Simulation summary

* Fe$_3$PbSb$_2$ (P-6m2, no. 187): AM05 computed bandgap 0.00 eV
* Cu2InGaTe4 (I-4): PBE0 computed bandgap 1.73 eV; vs observed: Cu2InGaTe4 (alloy, I-42d): band gap 1.27 eV (film, optical absorption)
* ScSnZn (Cmcm, no. 63): HSE06 hybrid DFT computed bandgap 0.00 eV
* K2I2BrCl (P1): HISS computed bandgap 3.38 eV
* CdNaSb (P6$_3$/mmc, no. 194): HSE06 hybrid DFT computed bandgap 0.74 eV
* Zn4S3Te (R3m): rSCAN computed bandgap 0.63 eV
* Nb3W5 (Im-3m): HSE06 hybrid DFT computed bandgap 0.00 eV
* TeZr (P4/nmm, no. 129), biaxial ε$_∥$ = -1.2%, (001) plane: vdW-DF3-opt1 computed bandgap 0.00 eV
* SrN6 (Fddd): RS-DDH computed bandgap 6.55 eV
* I$_3$Li$_2$Tl (P-4m2, no. 115), at 2 GPa: HSE06 hybrid DFT computed bandgap 3.45 eV
* NbW2Si6 (C222): HSE06 hybrid DFT computed bandgap 0.00 eV
* Cu$_2$IrZn$_3$Zr$_3$ (P-62m, no. 189): r2SCAN meta-GGA computed bandgap 0.00 eV
* B$_2$S$_3$ (Cmc2$_1$, no. 36): HSE12s computed bandgap 3.15 eV; vs observed: B2S3 (phase not stated): band gap 3.7 eV
* AlAsGa$_3$Sb$_3$ (Pmm2, no. 25), biaxial ε$_∥$ = +2.4%, (100) plane: rSCAN (remark: doubtful: the gap is so narrow that the bands may be crossed or inverted) computed bandgap 0.11 eV
* Ge$_2$HfV$_2$Zr (I4mm, no. 107): HSE06 hybrid DFT computed bandgap 0.00 eV
* foordite (Nb$_2$O$_6$Sn), biaxial ε$_∥$ = -1.5%, (001) plane: DD-PBE0 computed bandgap 2.62 eV; vs observed: unstrained Nb2O6Sn (C2/c): optical gap 2.3 eV (powder, diffuse reflectance)